formula; symmetry; case; method; result; experiment
BaHfZn2; P4/mmm, #123; -; DFT (PBEsol); "lattice constant a 3.420 Å; unit cell dimension c 7.729 Å; ρ 8.205 g/cm^3; mean distance to the closest neighbouring atom 2.964 Å; minimum first-shell coordination distance d_min of Hf 2.812 Å; distance from Hf to its farthest first-shell neighbor 2.812 Å"; -
Ti3Sn; Pm-3m, #221; -; DFT (PBEsol); "lattice constant a 4.111 Å; ρ 6.271 g/cm^3; mean distance to the closest neighbouring atom 2.907 Å"; Ti3Sn (P63/mmc): density = 6 g/cm³
anhydrite (CaSO4); Cmcm; -0.8% uniaxial strain along [100]; r2SCAN meta-GGA; "lattice constant a 6.942 Å; length of lattice vector b 6.220 Å; unit cell dimension c 7.009 Å; ρ 2.987 g/cm^3; mean distance to the closest neighbouring atom 1.620 Å; minimum first-shell coordination distance d_min of S 1.474 Å"; "CaSO4 (Cmcm): a = 6.995, b = 6.245, c = 6.993 Å (diffraction, on the paper's own axes); unstrained CaSO4 (anhydrite, Cmcm): density = 2.9 g/cm³"
NbMoS4; P-6m2, #187; -1% uniaxial strain along [1-100]; PBE+D3(BJ); "lattice constant a 3.201 Å; unit cell dimension c 11.96 Å; ρ 4.928 g/cm^3; mean distance to the closest neighbouring atom 2.424 Å; minimum first-shell coordination distance d_min of S 2.405 Å; distance from S to its farthest first-shell neighbor 2.449 Å"; -
RuCoNi2Al4; R-3m; -1.6% biaxial strain in the (0001) plane; DFT (PBE); "lattice constant a 4.055 Å; unit cell dimension c 20.45 Å; ρ 6.592 g/cm^3; mean distance to the closest neighbouring atom 2.481 Å; minimum first-shell coordination distance d_min of Ru 2.512 Å; distance from Ru to its farthest first-shell neighbor 2.593 Å"; -
AlB2P3; Cmcm; -; rev-vdW-DF2; "lattice constant a 3.384 Å; length of lattice vector b 18.33 Å; unit cell dimension c 6.919 Å; ρ 2.191 g/cm^3; mean distance to the closest neighbouring atom 1.919 Å"; -
BiRuO3; R3c, #161; -1.5% biaxial strain in the (0001) plane; DFT (PBEsol); "lattice constant a 5.648 Å; unit cell dimension c 12.64 Å; ρ 10.21 g/cm^3; mean distance to the closest neighbouring atom 2.083 Å; minimum first-shell coordination distance d_min of Ru 2.020 Å; distance from Ru to its farthest first-shell neighbor 2.034 Å"; -
VPtS2Se2; P-3m1; -; PBE+D3(BJ); "lattice constant a 3.496 Å; unit cell dimension c 10.53 Å; ρ 6.976 g/cm^3; mean distance to the closest neighbouring atom 2.444 Å"; -
AlB2-type scandium diboride; -; -; DFT (PBE); "lattice constant a 3.144 Å; unit cell dimension c 3.528 Å; ρ 3.660 g/cm^3; mean distance to the closest neighbouring atom 2.054 Å; minimum first-shell coordination distance d_min of Sc 2.531 Å; distance from Sc to its farthest first-shell neighbor 2.531 Å"; a = 3.146, c = 3.517 Å (AlB2 type), density = 3.667 g/cm³ (X-ray density)
In2Ga3N5; R3m, #160; -; DFT (PBEsol); "lattice constant a 3.313 Å; unit cell dimension c 40.97 Å; ρ 6.510 g/cm^3; mean distance to the closest neighbouring atom 1.991 Å"; -
T′-lanthanum cuprate; I4/mmm, #139; +2.4% uniaxial strain along [110]; DFT (PBEsol); "lattice constant a 4.001 Å; unit cell dimension c 12.43 Å; ρ 6.769 g/cm^3; mean distance to the closest neighbouring atom 2.208 Å; minimum first-shell coordination distance d_min of La 2.364 Å; distance from La to its farthest first-shell neighbor 2.364 Å"; "unstrained La2CuO4 (Cmce): density = 7.03 g/cm³ (single crystal, annealed in N2); unstrained La2CuO4 (tetragonal, I4/mmm): a = 3.81, c = 13.18 Å"
InGaN2; P3m1, #156; +1% biaxial strain in the (0001) plane; DFT (PBEsol); "lattice constant a 3.388 Å; unit cell dimension c 5.467 Å; ρ 6.496 g/cm^3; mean distance to the closest neighbouring atom 2.000 Å; minimum first-shell coordination distance d_min of Ga 1.926 Å; distance from Ga to its farthest first-shell neighbor 2.038 Å"; -